Calculations on O4TaY in P2_1 with GLLB-SC yield a calculated smallest direct gap of 5.716 eV. As measured, O4TaY (C2/c) has a band gap of 5.0 eV (transmittance).